## monoclinic C4S6 [P21/c], biaxial ε_∥ = -3%, (010) plane
r²SCAN+D3(BJ) results
volume: 19 Å³/atom
measured: unstrained C4S6 (P21/c): volume 19.03 Å³/atom (293 K, diffraction)